DFT results

Q: What does r2SCAN+rVV10 give for Na₂Te₃ (space group Immm)?
A: The magnetic moment per atom is 0.00 μ_B/atom.

Q: What does an optimally tuned hybrid (PBE-based, with a spin-orbit correction) give for BiCd₂As₃Cl₄ (space group Pm)?
A: The offset of the lowest direct gap above the band gap, calculated with the optimally tuned hybrid is 0.00 eV.

Task: estimate the DFT (r2SCAN) result for barium carbonate (space group P6₃mc).
Answer: magnetic moment per atom 0.00 μ_B/atom

Task: estimate the DFT (r2SCAN) result for ThAsF (space group P4/nmm).
Answer: atomic volume 19.9 Å3/atom

Task: estimate the DFT (r2SCAN) result for CsAu(OH)₂ (space group C2).
Answer: atomic volume 19.9 Å3/atom

Task: estimate the DFT (r2SCAN) result for trigonal kalsilite (KAlSiO₄).
Answer: atomic volume 14.4 Å3/atom
Experimentally, it has a volume of 14.32 Å³/atom (diffraction).

Q: What does DFT (r2SCAN) give for LuCoB₂ (space group Pnma)?
A: The magnetic moment per atom is 0.00 μ_B/atom.

Task: estimate the hybrid DFT (HSE06) result for CsClF4 (space group C2/m).
Answer: formation energy -1.39 eV/atom

Q: What does DFT (r2SCAN) give for LiNbO3-type magnesium metatitanate (space group R3c) (temperature: 300)?
A: The four-phonon contribution to the total scattering rate of heat-carrying phonons at 300 K (BTE, r2SCAN) is 4 % and the MFP below which phonons contribute 50% of κ_lat at 300 K (r²SCAN, BTE) is 31.0 nm.

Q: What does Boltzmann equation in PET-MAD, on a structure that the potential relaxed and DFT didn't give for LuSF (space group Pnma) (temperature: 300)?
A: The average lattice thermal conductivity at 300 K from the Boltzmann transport equation with a machine-learned potential is 3.66 W/mK, the maximum directional lattice thermal conductivity κ_lat at T = 300 K (BTE with MLIP force constants) is 4.77 W/mK, the Boltzmann-transport lattice thermal conductivity κl along the poorest-conducting direction at 300 K from a machine-learned force field is 2.47 W/mK, the κL anisotropy (max/min) at 300 K from the phonon BTE with an ML potential is 1.93, the average lattice thermal conductivity without isotope scattering at 300 K from the Boltzmann transport equation with a machine-learned interatomic potential is 3.66 W/mK and the mean ratio of phonon linewidth to phonon frequency at 300 K from the Boltzmann equation with MLIP force constants is 2.6 %.

Task: estimate the optB86b-vdW result for Tl₃In₂F₇ (space group P1).
Answer: density 6.86 g cm⁻³ and formation energy ΔEcp relative to the most competing phases 36 meV/atom

Task: estimate the Boltzmann equation in PET-MAD, on a structure that the potential relaxed and DFT didn't, with K's mass set to 85.5 result for KGaO2 (space group Pna21) (temperature: 300, mass of: K, mass: 85.5).
Answer: mean phonon thermal conductivity at 300 K from ML-potential Boltzmann transport with mass substitution on one element 1.24 W/mK, largest eigenvalue of the κl tensor at 300 K (Peierls–Boltzmann equation, machine-learned force field, mass of one species rescaled) 1.51 W/mK, smallest eigenvalue of κ_lat (MLIP, phonon BTE, T = 300 K, one element's mass altered) 0.96 W/mK, ratio of maximum to minimum directional lattice thermal conductivity at 300 K from the Boltzmann transport equation with a machine learning potential and a modified atomic mass for one element 1.57, average isotopically pure lattice thermal conductivity at 300 K (BTE, machine-learning potential, atomic mass of one element changed) 1.25 W/mK and phonon ⟨Γ/ω⟩ at 300 K (MLIP, BTE, modified mass for one element) 7.8 %

Task: estimate the r2SCAN+rVV10, from the optical spectrum result for Hf3TiN2Cl4 (space group Pm).
Answer: plasma frequency of the conduction electrons 3.78 eV

Q: What does r2SCAN+rVV10 give for β-hafnium nitride bromide (space group R3̄m)?
A: The magnetic moment per atom is 0.00 μ_B/atom.

Task: estimate the r2SCAN+D3, from the optical spectrum result for Ba₂N₂Te (space group C2/m).
Answer: plasma frequency of the conduction electrons 2.13 eV

Q: What does DFT (r2SCAN) give for NiHg (space group Pm3̄m)?
A: The magnetic moment per atom is 0.00 μ_B/atom.

Q: What does DFT (r2SCAN) give for double perovskite Ba₂CdTeO₆?
A: The computed smallest valence-to-conduction band separation at the same k-point is 1.86 eV.
In experiments on Ba2CdTeO6 (I4/m), the band gap is 3.3 eV (powder, diffuse reflectance).

Q: What does DFT-PBEsol give for ordered BaAlGe₀.₅Si₀.₅ (space group Pmm2)?
A: The electron-phonon-coupling-weighted log-average phonon energy is 8.7 meV, the clean-limit London penetration depth is 85 nm, the ξ0 (clean limit) is 41 nm, the Fermi-surface variation of the superconducting energy gap Δ is 25 % and the electron–phonon coupling constant times mean square phonon energy is 174 meV².

Q: What does r2SCAN+rVV10 give for Hg2BOF3 (space group Cm)?
A: The density is 7.56 g cm⁻³ and the cohesive energy per atom is 3.90 eV/atom.

Task: estimate the DFT (r2SCAN) result for antifluorite disodium oxide.
Answer: atomic volume 13.7 Å3/atom
When it is measured, the volume is 14.25 Å³/atom (diffraction).

Task: estimate the G0W0 with spin-orbit coupling result for Tl₃NbS₄ (space group I4̄3m).
Answer: computed bandgap 2.96 eV
Experimentally, it has a band gap of 2.58 eV.

Task: estimate the DFT (r2SCAN) result for Na₂PtCl₄ (space group P4/m).
Answer: magnetic moment per atom 0.00 μ_B/atom

Task: estimate the DFT (r2SCAN) result for ScTaO₃F₂ (space group C2/c).
Answer: atomic volume 13.2 Å3/atom

Q: What does HSE06 with spin-orbit coupling give for TlCoO₂ (space group R3̄m)?
A: The HSE06 band gap including spin–orbit coupling is 0.12 eV and the E_inv (HSE06, negative for inverted bands) is 0.35 eV.